Simulation summary

Task: estimate the mBJ result for Cs3CuO (P63/mmc) (-1% uniaxial strain along [1-100]).
Answer: theoretical smallest direct gap 2.042 eV

Q: What does HSE06@PBE give for Cd2SeTe (R3m)?
A: The theoretical smallest direct gap is 0.802 eV.

Q: What does GGA-PBEsol give for Mg3P2 (Pn-3m)?
A: The theoretical smallest direct gap is 1.107 eV.
Experimentally, Mg3P2 (Ia-3) has a band gap of 1.6 eV (approximate value).

Q: What does PBEsol+D3 give for Ga2AlN3 (P3m1)?
A: The theoretical smallest direct gap is 2.421 eV.
Measurements on Ga2AlN3 (alloy, P63mc) find a band gap of 4.09 eV (film, photoluminescence peak).

Q: What does HSE06@PBE give for gamma-Si3N4 (Fd-3m) (+1.2% biaxial strain in the (001) plane)?
A: The theoretical smallest direct gap is 4.492 eV.
In the lab, unstrained Si3N4 (c (cubic), Fd-3m) shows a band gap of 4.8 eV.

Task: estimate the HSE06 result for InScO3 (P63/mmc).
Answer: theoretical smallest direct gap 3.701 eV

Task: estimate the r²SCAN result for KScZr2O6 (Pmm2) (at 12 GPa).
Answer: theoretical smallest direct gap 4.403 eV

Q: What does GGA-PBE give for Y4AsO4Cl (P2/m) (-1% uniaxial strain along [010])?
A: The theoretical smallest direct gap is 1.164 eV.